compound	space group	expt.	theory	remark	polycrystalline transverse sound velocity [km s⁻¹]	elastic Debye temperature θD [K]
Hf₂SnPbO₈	C2	-	DFT (PBEsol)	-	1.986	295.9
Ca₆NiPd₂In₃	Cmmm	-	PET-OMat-S (machine-learned potential)	doubtful: it relaxed to a cell whose proportions differ from the given one's by over 8%	1.970	224.1
Cu3In2RhO6	C2/m	-	PET-OMAD-S (machine-learned potential)	-	2.364	338.5
CsGaBr3	C2/m	-	DFT (PBEsol)	-	0.870	86.06
Cs3RbPd2Se4	C2	-	DFT (PBEsol)	-	1.460	155.7
ordered Cs₀.₅Rb₀.₅S	Imm2	-	DFT (PBEsol)	-	1.242	123.0
Zr2TaNbO8F2	P2	-	DFT (PBEsol)	-	3.493	492.5
NbVO₅	Pmn2₁	-	rVV10	-	3.270	459.6
GeAlGaO4	Cc	-	MACE-MPA-0 (machine-learned potential)	-	2.793	374.9
CoRu3Ni4	P4/mmm	-	r2SCAN meta-GGA	doubtful: the cell isn't fully relaxed	2.515	371.1
RuGa2	P4/mmm	RuGa2 (orthorhombic TiSi2 type, Fddd): Debye temperature 450 K (ceramic, from elastic constants, ultrasonic pulse echo)	HSE06 hybrid DFT	-	3.085	400.6
BaSr₃Mg₂As₄	Cm	-	DFT (PBEsol)	-	2.388	257.0